Calculated properties

Sr4OF6 [P42/nmc] / r2SCAN / volume: 18 Å³/atom
CuHfGeAs [P4/nmm] / r2SCAN / volume: 16 Å³/atom
CaCu5-type Cu5Y / r2SCAN / volume: 15 Å³/atom; vs lab value: volume = 14.76 Å³/atom (diffraction)
MgZr2 [R-3m] / r2SCAN+rVV10 / volume: 23 Å³/atom
NbIn17Se27 [P1] / r2SCAN / volume: 27 Å³/atom
Ni7Co2 [P-31m] / r2SCAN / volume: 11 Å³/atom
Mo24Si7P [Im-3] / r2SCAN / volume: 15 Å³/atom
Co5O8 [F-43m] / r2SCAN / volume: 10 Å³/atom
CsSbSe2 [P21/c] / r2SCAN+rVV10 / volume: 35 Å³/atom; vs lab value: volume = 35.65 Å³/atom (diffraction)
ZrSb [Fm-3m] / r2SCAN / volume: 25 Å³/atom
TlMgF3 [Pm-3m] / HSE06 / volume: 14 Å³/atom
Bi2AuLa [P4/nmm] / r2SCAN+rVV10 / volume: 28 Å³/atom